Computed values

Within r²SCAN+rVV10, ordered W0.5Mo0.5SeTe [No. 156] (remark: doubtful: it includes the strain energy of another functional's geometry) is found to have an enthalpy of formation of -0.41 eV atom⁻¹.
CsCl-type ruthenium monosilicide was studied in PBE, where its aggregate compressional wave velocity V_P equals 6.798 km/s, its transverse sound velocity v_t of the polycrystalline aggregate equals 3.496 km/s and its elastic-constant Debye temperature T_D equals 500.1 K.
Sn3SSeTe [P3m1] was studied in MS2, where its enthalpy of formation equals -0.34 eV atom⁻¹.
K4ZnAs2 [No. 166] was studied in PBEsol, where its CBM effective mass equals 0.23 m_e.
Within PBEsol, IrMn [No. 123] ([110] axis strained uniaxially by -1.5%) (remark: doubtful) is found to have a highest spin moment of any atom of 1.048 Bohr magnetons.
Bi2TeO6 [R-3] was studied in PBEsol, where its average volume per atom equals 15.5 Å³/atom.
In experiments on HfO2 (monoclinic, P21/c), the smallest direct gap is 5.61 eV (powder, 300 K, diffuse reflectance). t-hafnium dioxide was studied in HSE06@PBE, where its calculated smallest direct gap equals 6.562 eV.
Within MACE-MPA-0 (machine-learned potential), L10 NiPd [No. 123] (P4/mmm configuration, 67% heteroatomic pairs) is found to have an average volume per atom of 13.2 Å³/atom.
Within LDA, SnSi4C3Ge2 [No. 160] (under 2 GPa pressure) is found to have a cell length a of 3.429 Å, a c lattice constant of 43.48 Å, a density ρ of 4.639 g/cm³, a mean NN distance of 2.006 Å, a min. Si–1NN distance of 1.853 Å and a maximum distance from Si to its first-shell neighbors of 2.310 Å.
ordered VTa0.5Nb0.5O4 [No. 12] (-1.5% biaxial strain parallel to (100)) was studied in PET-OMat-S (machine-learned potential), where its average volume per atom equals 11.4 Å³/atom.
As measured, GaAs (P63mc) has a highest zone-centre phonon of 267 cm⁻¹ (nanostructure, Raman scattering at room temperature). Within r²SCAN, wurtzite gallium(III) arsenide [No. 186] ([11-20] axis strained uniaxially by +3.6%) (remark: without LO-TO splitting) is found to have an ω_max(Γ) of 263 cm-1.
Experiment gives InSb (F-43m) a volume of 34.12 Å³/atom (diffraction). Within PET-OMAD-S (machine-learned potential), zinc-blende InSb [F-43m] is found to have an average volume per atom of 34.6 Å³/atom.